Simulation summary

## GaSc4C2Sb (P-6m2), neutral antimony vacancy defect, 32-atom simulation cell, with respect to the elemental phases
HSE results
remark: doubtful: it includes the strain energy of another functional's geometry
formation energy: 1.5 eV

## CrLiRb2Br6(10-10) (P-3m1), thickness t = 6.3 Å
r²SCAN+rVV10 results
total magnetic moment per atom: 0.3 Bohr magnetons per atom

## Sc5AsTe5 (C2/m), neutral tellurium antisite on the scandium site (site 1 of 3), 33-atom simulation cell, with respect to the elemental phases
r²SCAN results
formation energy: 3.6 eV

## Ga2PtY2(010) (C2/m), thickness t = 4.3 Å
r²SCAN+D3(BJ) results
density of states within about 0.2 eV of the Fermi energy: 0.845 states/eV per atom

## In8N3As5 (I-4m2), neutral arsenic vacancy defect (site 1 of 2), 32-atom simulation cell, with respect to the elemental phases
GGA-PBEsol results
formation energy: 1.1 eV

## Ti2N (P-31m)
LDA results
remark: doubtful: it includes the strain energy of another functional's geometry
formation energy: -1.6 eV atom⁻¹
lab value: Ti2N (P42/mnm): formation enthalpy -397.4 kJ/mol (handbook value quoted as experimental)

## Al3BAs3P (Cm)
PET-MAD-S 1.6 (machine-learned potential) results
formation energy: -0.4 eV atom⁻¹

## Al3Ga2In3As8 (Cm), neutral aluminum vacancy defect (site 3 of 3), 48-atom supercell
GGA-PBEsol results
remark: doubtful: it relaxed to a cell whose proportions differ from the given one's by over 8%
theoretical electronic gap between occupied and empty levels: 0.000 eV

## CoSc4 (I4/m)
LDA results
average volume per atom: 19 Å^3/atom

## Sn2InPdBa, film, in (100) orientation,, approximately 10 Å thick, indexed in the ordered unit cell, with Al on the outermost In sites
r²SCAN results
density of states within about 0.2 eV of the Fermi energy: 0.556 states/eV per atom

## Co9Ag7 (P3m1)
LDA results
remark: doubtful: it includes the strain energy of another functional's geometry
formation energy: 0.3 eV atom⁻¹

## Bi3ScSe6(010) (P2_1/m), thickness t = 4.0 Å
HSE results
valence band maximum below the vacuum level: 5.9 eV

## ordered Mg0.5Zn0.5Sc (P4mm), neutral interstitial nitrogen, 32-atom supercell
mBEEF results
density of states within about 0.4 eV of the Fermi energy: 0.834 states/eV per atom

## FeCrV (P4/nmm)
PET-OMat-S (machine-learned potential) results
G_VRH: 88.54 GPa
VRH-averaged elastic modulus E: 228.6 GPa
c11: 309.3 GPa
c12: 131.4 GPa
c13: 108.2 GPa
c33: 326.8 GPa

## YMg6Ca2(10-10) (P6/mmm), thickness t = 7.9 Å
HSE results
remark: doubtful: it includes the strain energy of another functional's geometry
specific surface energy: 0.7 J/m^2

## TlGeSbBr6 (P312)
N12 results
relative permittivity ε_r (electronic contribution, averaged over directions): 4.637
polarization-averaged long-wavelength refractive index: 2.153

## Rh7Sc3P4 (C2/m), neutral rhodium vacancy defect (site 2 of 4), 28-atom simulation cell, with respect to the elemental phases
r²SCAN+D3(BJ)-ATM results
remark: doubtful: it includes the strain energy of another functional's geometry
formation energy: 1.9 eV

## InCuPdHf (F-43m), nickel-on-palladium substitution, on 1 of 8 sublattice sites
r²SCAN results
substitutional energy: 0.6 eV

## AlNi7(100) (I4/mmm), thickness t = 5.2 Å
r²SCAN results
density of states within about 0.2 eV of the Fermi energy: 1.151 states/eV per atom
spin polarisation of the electronic states near the Fermi level: -71.40 %
largest local spin magnetic moment μ_spin: 0.853 μ_B

## TaHf2VC4 (R-3m)
WC results
density of states within about 0.4 eV of the Fermi energy: 0.337 states/eV per atom

## ScZrN2 (R-3m), (11-20) surface, 8.0 Å film
r²SCAN results
theoretical VBM–CBM gap: 0.0 eV

## Mg6GaSn (P4/mmm)
vdW-DF3-opt1 results
density of states within about 0.4 eV of the Fermi energy: 0.375 states/eV per atom

## A15 SnTa3
rMS-RPBEl results
density of states within about 0.4 eV of the Fermi energy: 0.974 states/eV per atom

## HgCdMg2Te4 (I-4)
HSE results
theoretical VBM–CBM gap: 1.9 eV

## IrCaO3(110) (Cmcm), thickness t = 6.0 Å
GAM results
remark: doubtful
WF: 4.6 eV

## InCuAuY(110) (F-43m), thickness t = 9.5 Å
r²SCAN+SOC results
theoretical VBM–CBM gap: 0.0 eV

## TaCo2B4 (Immm), (010) surface, 7.8 Å film
GGA-PBEsol results
density of states within about 0.2 eV of the Fermi energy: 0.491 states/eV per atom

## MoW5(110) (C2/m), thickness t = 12.0 Å
EAM (force field) results
specific surface energy: 3.0 J/m^2

## SmSF(100) (P4/nmm), thickness t = 7.7 Å
GGA-PBEsol results
WF: 5.6 eV

## hcp Ba(10-10), thickness t = 15.0 Å
HSE03 results
theoretical VBM–CBM gap: 0.0 eV
lab value: bulk Ba (bcc, Im-3m): band gap 0 eV (a metal, no gap)

## Cu2IrMg3(10-10) (P-3m1), thickness t = 7.6 Å
HSE results
WF: 3.3 eV

## GaAlPd5Mg (Fmm2)
r²SCAN results
volumetric mass density: 9.166 g/cm^3
⟨d_NN⟩: 2.631 angstrom
average nearest-neighbor distance around Al (CN = 12): 2.685 angstrom
average nearest-neighbor distance around Ga (CN = 12): 2.685 angstrom